Calculated properties

compound & symmetry & experiment & theory & remark & result \\
\hline
triclinic C$_{21}$H$_{44}$LiN$_{3}$Si$_{2}$ & P1, #1 & - & HSE06 & - & calculated least direct gap 4.78 eV; calculated band gap with spin-orbit coupling 4.76 eV \\
monoclinic C$_{19}$H$_{16}$AuClN$_{2}$ & Cc, #9 & - & r2SCAN+rVV10 & - & electron density of states mass 4.9 m_e; effective density of conduction states at 300 K 2.7e+20 per cm³; distance to the next conduction band 0.10 eV; hole mass 7.7 m_e; hole density of states mass 6.4 m_e; effective density of valence states at 300 K 4e+20 per cm³ \\
BaIr2GaGe & I4mm & - & r2SCAN & - & permittivity at 633 nm (ε1) 3.0; permittivity at 633 nm (ε2) 15 \\
rhombohedral Pd$_{3}$CuAl$_{4}$ & R3, #146 & - & r2SCAN & - & wavelength (dip in reflectance) 570 nm; reflectance (dip in reflectance) 44 % \\
orthorhombic CaAu$_{4}$Si$_{2}$ & Cmmm, #65 & - & r2SCAN & - & interband ε2 (0.5 eV) 37; interband ε2 (0.75 eV) 20; interband ε2 (1 eV) 19; interband ε2 (1.25 eV) 16; interband ε2 (1.5 eV) 12; interband ε2 (2 eV) 13 \\
orthorhombic RaB$_{4}$S$_{7}$ & Pmn2$_{1}$, #31 & - & r2SCAN & - & electrons per atom (filled shells, B 2p) 2.3; electrons per atom (filled shells, S 3p) 4.4; band centre from the valence band top (filled shells, S 3p) -3.01 eV \\
SrMnCr₂O₈ & P3̄m1 & - & r2SCAN+U & - & formation energy -2.15 eV/atom \\
CsZn₂NpCl₈ & R3̄ & - & r2SCAN+rVV10 shifted to the HSE06 gap & - & refractive index at 589 nm (across c) 1.73; refractive index at 589 nm (along c) 1.77 \\
tetragonal CrAm$_{2}$O$_{4}$ & I4/mmm, #139 & - & HSE06 & - & sizes of the largest moments within atomic spheres (Am) 5.72 μB; sizes of the largest moments within atomic spheres (Cr) 2.35 μB \\
tetragonal V$_{2}$WMo & P4/mmm, #123 & - & r2SCAN & - & mean Bader basin volume (V) 10.4 Å³; mean Bader basin volume (W) 18.9 Å³; mean Bader basin volume (Mo) 17.6 Å³ \\
rhombohedral Co$_{2}$NiPtAl$_{4}$ & R$\bar{3}$m, #166 & - & r2SCAN & metallic, and in good metals electrons carry most of the heat & bulk over shear modulus 1.74; longitudinal sound speed 6.25 km/s; transverse sound speed 3.56 km/s; mean sound speed 3.96 km/s; Debye temperature 509 K; minimum lattice thermal conductivity 1.4 W/(m K) \\
monoclinic HgRuBr$_{6}$ & C2/m, #12 & - & r2SCAN+rVV10 & - & volume 29.0 Å³/atom \\
monoclinic NaFeUN$_{3}$ & P2$_{1}$/m, #11 & - & r2SCAN shifted to the HSE06 gap & - & refractive index at 589 nm (at 28° from a) 2.06; refractive index at 589 nm (at 40° from c) 3.01; refractive index at 589 nm (along b) 3.19 \\
monoclinic Sr$_{2}$CdUO$_{6}$ & P2$_{1}$/c, #14 & - & r2SCAN shifted to the HSE06 gap & - & refractive index at long wavelengths 1.98; electronic permittivity 3.92; refractive index at 589 nm 2.02; birefringence at long wavelengths 0.018; birefringence at 589 nm 0.019; Abbe number 32 \\
tetragonal V$_{4}$Mo$_{3}$Sn & P4/mmm, #123 & - & r2SCAN & - & states at Fermi level with spin-orbit coupling 0.52 per eV per atom \\
Tl2CuCo3F12 & P1 & - & r2SCAN+U & - & sizes of spin moments (with spin-orbit coupling, Cu) 0.80 μB \\
triclinic PbFeBrCl$_{4}$ & P$\bar{1}$, #2 & - & r2SCAN+U+rVV10 & - & electron mass (at 2° from b) 37 m_e \\
tetragonal Ag$_{4}$Zn$_{4}$Al & I4/mmm, #139 & - & r2SCAN & - & unscreened plasma energy of free electrons 7.88 eV; least unscreened plasma energy over polarisations 7.18 eV; lowest plasmon 9.64 eV; plasmonic quality −ε1/ε2 at 633 nm 1.0; sunlight absorbed by an opaque piece 21 %; daylight through a 10 nm film 21 % \\
monoclinic Mg$_{2}$ZrPd$_{8}$ & C2/m, #12 & - & r2SCAN & - & nearest neighbours (Mg–Pd) 2.67 Å; nearest neighbours (Pd–Pd) 2.74 Å; nearest neighbours (Zr–Pd) 2.76 Å \\
monoclinic EuLu$_{2}$Po$_{4}$ & P2/m, #10 & - & r2SCAN+rVV10 & - & states at the Fermi level per eV per atom of its element (Eu 5d) 0.006; states at the Fermi level per eV per atom of its element (Eu 4f) 0.34; states at the Fermi level per eV per atom of its element (Lu 5d) 0.005; states at the Fermi level per eV per atom of its element (Lu 4f) 0.00; states at the Fermi level per eV per atom of its element (Po 6p) 0.005 \\
orthorhombic Sr$_{2}$Pd$_{4}$Zn$_{5}$ & Fmmm, #69 & - & r2SCAN & - & elastic constant (C44) 34.9 GPa; elastic constant (C55) 48.5 GPa; elastic constant (C66) 33.8 GPa \\
Hf₂AlBi₃ & P4̄m2 & - & r2SCAN & - & electrons per atom (filled shells, Hf 5d) 3.1; band centre from the Fermi level (filled shells, Hf 5d) -1.97 eV; electrons per atom (filled shells, Al 3p) 2.1; electrons per atom (filled shells, Bi 6s) 1.6; band centre from the Fermi level (filled shells, Bi 6s) -11.16 eV; electrons per atom (filled shells, Bi 6p) 3.4 \\
tetragonal Ca$_{2}$BiAs$_{2}$ & P4/mbm, #127 & - & r2SCAN+rVV10 & - & wavelength (dip in reflectance) 570 nm; reflectance (dip in reflectance) 45 % \\
monoclinic AcNpO$_{4}$ & C2/c, #15 & - & r2SCAN & - & formation energy -3.55 eV/atom \\
Mn2Co2Ni2InAl & P-4m2 & - & r2SCAN & - & states at the Fermi level per eV per atom of its element (Mn 3d) 0.28; states at the Fermi level per eV per atom of its element (Co 3d) 0.24; states at the Fermi level per eV per atom of its element (Ni 3d) 0.16; states at the Fermi level per eV per atom of its element (In 5s) 0.030; states at the Fermi level per eV per atom of its element (In 5p) 0.22; states at the Fermi level per eV per atom of its element (Al 3p) 0.20 \\
Mg2Ni3Ir & R-3m & - & r2SCAN & - & bulk modulus 153 GPa \\
trigonal TaCo$_{3}$Ga$_{2}$ & P$\bar{3}$m1, #164 & - & r2SCAN & - & formation energy -0.28 eV/atom \\
tetragonal BaCuGa$_{6}$ & P4/mmm, #123 & - & r2SCAN & - & wavelength (dip in reflectance) 630 nm; reflectance (dip in reflectance) 56 % \\
tetragonal Ba$_{2}$RhPt$_{3}$As$_{4}$ & P$\bar{4}$m2, #115 & - & r2SCAN & - & width of hyperbolic range 0.00 eV; mean interband ε2 from 800 to 2500 nm 23 \\
RbTaWO6 & Ima2 & - & r2SCAN & - & mean Bader basin volume (Rb) 29.3 Å³; mean Bader basin volume (Ta) 8.9 Å³; mean Bader basin volume (W) 8.9 Å³; mean Bader basin volume (O) 15.3 Å³ \\
Cu3TaTe4 & P-43m & - & HSE06 & - & calculated band gap 1.72 eV \\
orthorhombic K$_{2}$ZnSe$_{2}$ & Ibam, #72 & band gap = 3.4 eV (powder, diffuse reflectance) & HSE06 & - & calculated band gap 3.30 eV \\